Calculated properties

At the r²SCAN-L level, Cs2NaRhF6 [Fm-3m] shows an atomic volume of 16.5 A^3/atom.
At the HSE06 level, Cl4PbTl2 [C2/m, No. 12] shows a calculated band gap of 3.76 eV.
At the r2SCAN level, CsKMg4P4Rb2 [I4mm, No. 107] shows a formation energy from the elements of -0.79 eV atom⁻¹.
At the LDA level, C3TiZr2 [Immm, No. 71] (remark: doubtful: it includes the strain energy of another functional's geometry) shows a formation energy from the elements of -0.86 eV atom⁻¹.
According to PBEsol, BaSrAsBr [R3m] (remark: doubtful) has a hole effective mass (harmonic mean over directions) of 1.490 mₑ.
At the PBEsol+SOC level, Mn2NiPt9 [P-3m1] shows an electronic DOS in a window of about ±0.4 eV centered on the Fermi energy of 1.101 states/eV per atom, a highest spin magnetic moment among all atomic sites of 3.610 μ_B and a maximum magnitude of the site-projected orbital moment of 0.024 μ_B.
At the PBEsol level, Au2In3Ir [P4/mmm, No. 123] (on the lattice of Mg3IrAu2) shows an electronic DOS in a window of about ±0.2 eV centered on the Fermi energy of 0.395 states/eV per atom.
At the TM level, BaPtCu4 [P-6m2] shows a formation energy from the elements of -0.09 eV atom⁻¹.
According to HSE06+D3(BJ), As2Se3 [C2/m] (-1.5% uniaxial strain along [010]) has an atomic volume of 22.2 A^3/atom. As measured, unstrained As2Se3 (C2/m) has a volume of 23.13 Å³/atom (diffraction).
According to HSE06, AsGeNi5 [P4/mmm, No. 123] (remark: doubtful: it includes the strain energy of another functional's geometry) has a formation energy from the elements of -0.29 eV atom⁻¹.
According to PET-OMAD-S (machine-learned potential), Al5As2BiP2 [R3m, No. 160] (-1.5% biaxial strain in the (0001) plane) has a strain energy of 4.609 meV atom⁻¹ and an average in-plane stress (tensile positive) of -2.154 GPa.
According to PET-OMat-S (machine-learned potential), Cd2Ag3 [Immm] (-1.5% uniaxial strain along [001]) has an atomic volume of 19.0 A^3/atom.
According to mBEEF, Ru3Zn2Si [P2/m] has an atomic volume of 12.9 A^3/atom.
According to r2SCAN, cubic B6Si (remark: without LO-TO splitting) has a highest-frequency Γ mode without LO–TO splitting of 1310 cm^-1.
According to rSCAN, GaIr2Sc [Fm-3m, No. 225] has an electronic DOS in a window of about ±0.2 eV centered on the Fermi energy of 0.096 states/eV per atom.
At the PBEsol level, α-BeO (+4.5% shear strain between [1-100] and [11-20]) shows a static dielectric constant κ of 7.1. Measurements on unstrained BeO (P63mc) find a static permittivity of 6.8 (ceramic, at 1 MHz).
According to CHGNet 0.3.0 (machine-learned potential), HfO7Si2Ta [C2, No. 5] (remark: without LO-TO splitting) has a highest-frequency Γ mode without LO–TO splitting of 1055 cm^-1.
According to PBEsol, BaOs2O6 [P-31m] has a bulk modulus K of 98 GPa.
According to PET-MAD-S 1.6 (machine-learned potential), CuGaIrPd [F-43m, No. 216] has a lowest zone-center optical phonon frequency (negative if imaginary) of 147.3 cm^-1.
According to PBEsol, AlCu4Pt [F-43m, No. 216] has a bulk modulus K of 177 GPa.
According to rVV10, MoSe3TeW [Pm, No. 6] has an atomic volume of 22.7 A^3/atom.
At the LDA (VWN) level, ErIrSi3 [I4mm, No. 107] shows an electronic DOS in a window of about ±0.2 eV centered on the Fermi energy of 2.676 states/eV per atom, a spin polarization near E_F of -90.04 % and a highest spin magnetic moment among all atomic sites of 2.434 μ_B.
At the LDA level, H6LiRuTl [P312, No. 149] (remark: doubtful: it includes the strain energy of another functional's geometry) shows a formation energy from the elements of -0.12 eV atom⁻¹.
At the LDA level, Cd2HgS6Zn3 [P3m1, No. 156] (+1% biaxial strain in the (10-10) plane) shows a calculated E_g (direct) of 0.512 eV.
At the r²SCAN+SOC level, Pt2S2Se4Sn [C2/m, No. 12] shows a calculated band gap of 0.67 eV.
According to r2SCAN, Cu3Sc3Se8Si [P-4, No. 81] has an atomic volume of 24.6 A^3/atom.
At the HSE06 level, As3Ga2In4P3 [P3m1, No. 156] (at 3 GPa) shows a lattice constant a of 4.085 Å, a cell parameter along the c axis of 20.12 Å, a crystal density of 5.234 g/cm³, a mean distance to the closest neighbouring atom of 2.459 Å, a minimum distance from In to its nearest neighbors of 2.510 Å and a longest In–neighbour distance in the first coordination sphere of 2.602 Å.
At the PBEsol level, AgInLaSr [F-43m, No. 216] shows an electronic DOS in a window of about ±0.2 eV centered on the Fermi energy of 0.741 states/eV per atom, a mean carrier speed at the Fermi energy of 4.048 10⁵ m/s, a G_VRH of 17.87 GPa, a Young's modulus (Voigt–Reuss–Hill average) of 47.27 GPa, an elastic tensor component C11 of 57.05 GPa and an elastic tensor component C12 of 38.01 GPa.
According to DD-PBE0, Ba2Sb2Se5 [P2_1/c, No. 14] has a calculated band gap of 1.77 eV.
According to PBEsol, Al3AuGe2Y3 [P-62m, No. 189] (remark: without LO-TO splitting) has a highest-frequency Γ mode without LO–TO splitting of 308 cm^-1.
At the PET-MAD-S 1.6 (machine-learned potential) level, AuCaSi3 [I4mm, No. 107] shows a bulk modulus K of 90 GPa.
According to PET-OMAD-S (machine-learned potential), HgMg3Se4 [P-43m, No. 215] has a formation energy from the elements of -0.95 eV atom⁻¹.